First-principles data

anti-CdI2-type Ta2C
functional: LDA
formation energy: -0.65 eV per atom
expt.: formation enthalpy = -200 kJ/mol, or -0.692 eV per atom (give or take 0.033, derived from data at 1,740 to 1,900 K, at 298 K, from equilibrium pressures of CO)

NiAs-type BaO
functional: r²SCAN
formation energy: -2.75 eV per atom
expt.: BaO (rock-salt, Fm-3m): formation enthalpy = -133.4 kcal/mol (298 K)

Zr2Ni3Ge4 in Cmce
functional: GGA-PBEsol
formation energy: -0.68 eV per atom

Ag4Sn3Se8 in R-3m
functional: r2SCAN+rVV10
formation energy: -0.29 eV per atom

BiZn8Ta7O28 in Cm
functional: r2SCANh
formation energy: -2.31 eV per atom

SrYPd2 in Amm2
functional: r²SCAN
formation energy: -0.70 eV per atom

MgZrMo3O12 in Pna2_1
functional: r²SCAN
formation energy: -2.52 eV per atom

Sr24Nb15O60(PO4) in R3m
functional: r²SCAN
formation energy: -3.14 eV per atom

chalcopyrite AgGaS2 in I-42d
functional: r²SCAN
formation energy: -0.63 eV per atom
expt.: formation enthalpy = -302.8 kJ/mol (298 K, EMF)

CdUO4 in R-3m
functional: r²SCAN
formation energy: -2.64 eV per atom

La3Mg7Sn4 in C2/m
functional: r2SCAN+rVV10
formation energy: -0.53 eV per atom

Ba5PbMo4O18 in C2
functional: HSE
formation energy: -2.41 eV per atom